Computed values

The (001) surface of CoGa2Al6 (Immm) (12.4 Å film) was studied in GGA-PBEsol, where its specific surface energy equals 1.00 J m-2.
Barium replacing cesium in monoclinic cesium diuranate (Cs2U2O7) (C2/m) (with 16.7% barium) was studied in r²SCANh (remark: doubtful: the run may have ended in a false, metastable or unconverged electronic or spin state), where its calculated widest gap in the density of states around EF equals 2.446 eV, its calculated HOMO-LUMO gap equals 0.000 eV, its total magnetic moment per cell equals 0.000 μB and its largest local magnetic moment (spin contribution) equals 0.478 μB.
Within HSEsol, an atomically thin sheet of tin sesquioxide (Sn2O3) is found to have a calculated widest gap in the density of states around EF of 2.837 eV and a calculated HOMO-LUMO gap of 2.837 eV.
Cs substituting for K in KNa4I5 (Immm) (1 in 5) was studied in HISS, where its calculated widest gap in the density of states around EF equals 4.968 eV and its calculated HOMO-LUMO gap equals 4.968 eV.
Neutral antisite aluminum on the antimony sublattice (6-fold site) in orthorhombic In5AlAs3Sb3 (Amm2) (calculated in a cell of 24 atoms) was studied in DFT-LDA, where its density of states N(E) averaged over approximately EF ± 0.4 eV equals 0.404 states/eV per atom.
Within GGA-PBEsol, chlorine replacing fluorine (site 1 of 3) in monoclinic BaBOF3 (P2_1/c) (1/24 substitution) is found to have a substitution energy E_sub of 2.95 eV.
triclinic RbCN5O2 (P1) was studied in r²SCAN50, where its calculated widest gap in the density of states around EF equals 7.586 eV and its calculated HOMO-LUMO gap equals 7.586 eV.
Within GGA-PBEsol, the (010) surface of Y3Au2Ge4 (C2/m) (6.6 Å film) is found to have a density of states N(E) averaged over approximately EF ± 0.2 eV of 0.571 states/eV per atom.
A neutral Ca-on-Ba antisite (site 1 of 2) in Ba3CaRu2O9 (P63/mmc) (30-atom cell, from the pure elements) was studied in GGA-PBEsol (remark: not the ground state), where its E_form equals 0.70 eV.
Within GGA-PBEsol, orthorhombic nickel germanide is found to have a cell volume per atom of 13.1 Å^3/atom. As measured, it has a volume of 13.40 Å³/atom (diffraction).
The (1 0 0) face of orthorhombic Fe3RhPd2 (Cmmm) (3.8-Å-thick slab) was studied in r²SCAN, where its work function Φ equals 4.67 eV.
As substituting for Ge (9-fold site) in Sr5Ge3 (I4/mcm) (1 in 12) was studied in N12 (remark: doubtful: it includes the strain energy of another functional's geometry), where its substitution energy E_sub equals -1.14 eV.
Within r²SCAN, a neutral Mg vacancy (site 2 of 2) in Mg2Cd3HgTe6 (P3m1) (36-atom cell, from the pure elements) is found to have an E_form of 4.16 eV.
Within rSCAN, a neutral cesium vacancy defect (8-fold site) in rhombohedral Cs4SrSn3Se9 (R3) (34-atom supercell, elemental reference states) (remark: doubtful: it includes the strain energy of another functional's geometry) is found to have an E_form of 3.71 eV.
Within r²SCAN+SOC, orthorhombic In5Ga2Sb7 (F222) (remark: doubtful: it includes the strain energy of another functional's geometry) is found to have a ΔEf of 0.01 eV/atom.
Within HSE12s+SOC, the (1 1 0) face of orthorhombic InTeS (Cmcm) (11.3-Å-thick slab) is found to have a work function Φ of 4.99 eV.
Ge substituting for Si in MgCu2SiS4 (Pmn21) (1 in 4) was studied in PET-OMAD-S (machine-learned potential), where its substitution energy E_sub equals 0.91 eV.
monoclinic Co2PtNi3Al6 (P2/m) was studied in AM05, where its calculated E_gap equals 0.00 eV.
rhombohedral IrRh2Pt (R-3m) was studied in mBEEF, where its calculated E_gap equals 0.00 eV.
Neutral antisite hafnium on the iron sublattice in orthorhombic HfFeIn5 (Pmmm) (28-atom supercell, elemental reference states) was studied in r²SCAN+rVV10 (remark: doubtful: it includes the strain energy of another functional's geometry), where its E_form equals 0.37 eV.
The (0 0 1) face of orthorhombic BiInS3 (Pnma) (6.5-Å-thick slab) was studied in GW (G0W0 from r²SCAN), where its calculated minimum direct energy gap equals 3.647 eV. In experiments on BiInS3 (Pnma), the band gap is 1.3 eV (film, 500 nm, optical absorption).
monoclinic palladium diselenide (PdSe2) (P2_1/c) was studied in ωB97X (remark: doubtful), where its calculated widest gap in the density of states around EF equals 4.990 eV and its calculated HOMO-LUMO gap equals 4.990 eV. In the lab, PdSe2 (distorted pyrite-type orthorhombic, Pbca) shows a band gap of 0.4 eV.
Within r²SCAN, tetragonal ordered ScRu2Ga0.5Al0.5 (P4/mmm) is found to have a lattice parameter along the a axis of 4.369 Å and a length of lattice vector c of 6.187 Å.
Within r²SCAN, triclinic Pb4Cd2Sn2AsTe7 (P1) (close dopant pair) (remark: doubtful: it includes the strain energy of another functional's geometry) is found to have a pair interaction energy E_int (negative values indicate attraction) of 0.096 eV.
Within GFN1-xTB (tight binding), orthorhombic In2Ga5GeP2As6 (Amm2) (long dopant–dopant distance) is found to have a pair interaction energy E_int (negative values indicate attraction) of 0.056 eV.
Within HSE, tetragonal ordered Mg0.4Cd0.6Se0.4Te0.6 (I-4m2) is found to have a calculated widest gap in the density of states around EF of 1.967 eV and a calculated HOMO-LUMO gap of 1.967 eV.
Within r²SCAN, O substituting for N in ZrTiN (Pmn21) (1 in 8) is found to have a density of states N(E) averaged over approximately EF ± 0.4 eV of 0.485 states/eV per atom.
monoclinic ordered K1.5Na1.5Bi (Cm) was studied in GGA-PBEsol, where its cell volume per atom equals 36.7 Å^3/atom.
Within DFT-LDA, the (1 0 0) face of orthorhombic ordered In0.6Al0.4P0.2As0.8 (Imm2) (6.2-Å-thick slab) is found to have an electron affinity of 4.85 eV.
NbRu3Co2Al4 (P4mm) was studied in MACE-MPA-0 (machine-learned potential), where its elastic stiffness constant C44 equals 100.8 GPa, its polycrystalline Poisson's ratio ν (Hill average) equals 0.277, its longitudinal sound velocity vl (polycrystalline) equals 6.476 km/s, its isotropic aggregate VS equals 3.599 km/s and its θD^el equals 500.9 K.
A (110) surface slab of La3RhAu (around 12 Å in thickness, indices relative to the ordered structure's axes) was studied in r²SCAN, where its calculated E_gap equals 0.00 eV.
Within rev-vdW-DF2, an atomically thin sheet of monoclinic Nb2Mo3Se10 (Cm) (number of layers: 1) is found to have an electron affinity of 5.33 eV.